Computed values

crystal & symmetry & case & method & atomic volume [Å3/atom] & observed \\
\hline
YCu11Al & C2/m & - & DFT-r2SCAN & 13 & - \\
Au$_3$InSb$_2$ & Cmcm, #63 & - & r2SCAN+rVV10 & 23 & - \\
thortveitite-type Sc2Ge2O7 & C2/m & - & DFT-r2SCAN & 12 & - \\
CuZn$_2$GaTe$_4$ & I-42m, #121 & - & DFT-r2SCAN & 28 & - \\
VCo$_2$B$_4$ & Immm, #71 & - & DFT-r2SCAN & 8 & - \\
Bi8Ir7O29(BO3) & P1 & - & r2SCANh & 13 & - \\
CdAl2Sb2Te & P3m1 & - & r2SCAN+rVV10 & 31 & - \\
Ge$_2$Te$_3$ & P-31m, #162 & - & r2SCAN+D4 & 34 & - \\
TaCuAg₂Te₄ & P4̄2m, no. 111 & - & r2SCAN+rVV10 & 30 & - \\
Ca4O(PO4)2 & P21 & - & DFT-r2SCAN & 13 & volume 13.29 Å³/atom (diffraction) \\
Zn$_4$Te$_3$Se & P-43m, #215 & - & r2SCAN+rVV10 & 27 & - \\
CeCuIn & P-62m, #189 & - & DFT-r2SCAN & 23 & - \\
Ra$_8$In$_8$O$_{19}$ & Cm, #8 & - & DFT-HSE06 & 18 & - \\
FeTi$_2$O$_5$ & Cmcm, #63 & - & DFT-r2SCAN & 11 & volume 11.62 Å³/atom (diffraction) \\
Zr$_3$N$_4$ & Pnma, #62 & treated as non-magnetic & DFT-r2SCAN & 12 & Zr3N4 (I-43d): volume 10.94 Å³/atom (diffraction) \\
CuHg$_2$AlS$_4$ & I-4, #82 & - & DFT-r2SCAN & 22 & - \\
Zn2TeSe & I-42d & - & r2SCAN+rVV10 & 25 & - \\
NiIrO$_4$ & P2/c, #13 & - & DFT-r2SCAN & 10 & - \\
Ir2B & P63/mmc & - & DFT (LDA) & 12 & - \\
Y$_4$GaSe$_3$ & Pm-3m, #221 & - & r2SCAN+rVV10 & 24 & - \\
HgP & C2/m, #12 & - & r2SCAN+rVV10 & 24 & - \\
Ca$_4$Zn$_3$Si & Pmm2, #25 & - & DFT-r2SCAN & 26 & - \\
LiSnBr$_3$ & R3c, #161 & - & r2SCAN+rVV10 & 29 & - \\
Ca$_2$Zr$_3$O$_8$ & C2/m, #12 & - & DFT-r2SCAN & 14 & - \\